Calculated properties

cubic Mo-Ni-Rh compound Mo6NiRh (No. 200), (110) in-plane biaxial strain of -1% | DFT (PBE) | volume: 15 Å³/atom
Y2GeO5 (C2/c), +0.8% biaxial strain in the (001) plane | PET-OMAD-S (machine-learned potential) | volume: 14 Å³/atom; vs experiment: unstrained Y2GeO5 (C2/c): volume = 14.09 Å³/atom (300 K, diffraction)
orthorhombic Cu-Ga-Pb compound Cu6GaPb (No. 25) | PET-OMat-S (machine-learned potential) | volume: 14 Å³/atom
tetragonal NaBiF2Br2 (No. 99) | SevenNet-l3i5 (machine-learned potential) | volume: 20 Å³/atom
LiAlO2 (I41/amd) | DFT (PBEsol) | volume: 8 Å³/atom; vs experiment: LiAlO2 (P41212): volume = 10.43 Å³/atom (345 K, diffraction)
tetragonal VCoNiSi (vanadium cobalt nickel silicide) (No. 119), at a pressure of 16 GPa | CHGNet 0.3.0 (machine-learned potential) | volume: 11 Å³/atom
BaSeO4 (F-43m), at 10 GPa | PET-OMat-S (machine-learned potential) | volume: 16 Å³/atom; vs experiment: BaSeO4 (Pnma) at ambient pressure: volume = 15.65 Å³/atom (diffraction)
BaSrPb2O6 (Imm2) | DFT (PBEsol) | volume: 15 Å³/atom
ZrNbCN (P3m1) | DFT (PBEsol) | volume: 12 Å³/atom
cubic ordered Al0.75Ga0.25As (No. 215), (111) in-plane biaxial strain of -2.25% | GFN1-xTB (tight binding) | volume: 22 Å³/atom
AgCuHgI4 (P222), +1.6% biaxial strain in the (100) plane | GFN1-xTB (tight binding) | volume: 37 Å³/atom
trigonal GeSi4C4Sn (No. 156), at a pressure of 6 GPa | GFN1-xTB (tight binding) | volume: 13 Å³/atom
orthorhombic Ba2CaSn3O9 (barium calcium tin oxide) (No. 65) | rigid-ion Morse (force field) | volume: 14 Å³/atom
orthorhombic Li3AgAuF5 (lithium silver gold fluoride) (No. 44) | PBE+D3(BJ) | volume: 11 Å³/atom
monoclinic In6PAs2Sb3 (No. 8), (100) in-plane biaxial strain of +1% | MACE-MPA-0 (machine-learned potential) | volume: 27 Å³/atom
wolframite-type magnesium tungstate | revPBE | volume: 12 Å³/atom; vs experiment: volume = 10.98 Å³/atom (diffraction)
IrV2RuO6 (R3) | DFT (PBEsol) | volume: 10 Å³/atom
Ge6SeTe5 (Cm), +2% biaxial strain in the (001) plane | DFT (r2SCAN) | volume: 28 Å³/atom
marcasite-type ruthenium diarsenide (No. 58) | LAK | volume: 18 Å³/atom; vs experiment: volume = 16.61 Å³/atom (diffraction)
rhombohedral Mo2CoNiSi2 (molybdenum cobalt nickel silicide) (No. 166) | DFT (PBEsol) | volume: 14 Å³/atom
rhombohedral ordered Ga0.2Al0.8As (No. 160) | GFN1-xTB (tight binding) | volume: 22 Å³/atom
wurtzite cadmium telluride (No. 186), (0001) in-plane biaxial strain of +3% | Stillinger-Weber (force field) | volume: 36 Å³/atom; vs experiment: unstrained CdTe (F-43m): volume = 34.01 Å³/atom (diffraction)
trigonal TaCrAlC (tantalum chromium aluminum carbide) (No. 164), at a pressure of 10 GPa | DFT (PBEsol) | volume: 12 Å³/atom
monoclinic ZrTi3Si2Ge2 (No. 6), (010) in-plane biaxial strain of -0.8% | MACE-MPA-0 (machine-learned potential) | volume: 16 Å³/atom
Sn3GeSi2N8 (Pm), at 4 GPa | DFT (PBEsol) | volume: 13 Å³/atom
orthorhombic tungsten ditelluride | PBE+D3(BJ) | volume: 25 Å³/atom
orthorhombic LaCoO2Se (No. 25) | CHGNet 0.3.0 (machine-learned potential) (remark: doubtful: it relaxed to a cell whose proportions differ from the given one's by over 8%) | volume: 17 Å³/atom
rhombohedral NbMoN2 (niobium molybdenum nitride) (No. 166) | PET-OMAD-S (machine-learned potential) (remark: doubtful: it relaxed to a cell whose proportions differ from the given one's by over 8%) | volume: 10 Å³/atom
orthorhombic ordered Si0.75Ge0.25O2 (No. 47), +1% strain applied along the [100] axis | DFT (PBEsol) | volume: 8 Å³/atom
cubic Mg-Pt-Pd compound Mg2PtPd (No. 225), -1% strain applied along the [111] axis | DFT (r2SCAN) | volume: 15 Å³/atom
orthorhombic ordered Mg0.4Zn0.6O (No. 44), (010) in-plane biaxial strain of +1.2% | rigid-ion Morse (force field) | volume: 12 Å³/atom
α-aluminum, -2% strain applied along the [111] axis | DFT (PBEsol) | volume: 16 Å³/atom; vs experiment: unstrained Al (Fm-3m): volume = 16.41 Å³/atom (diffraction)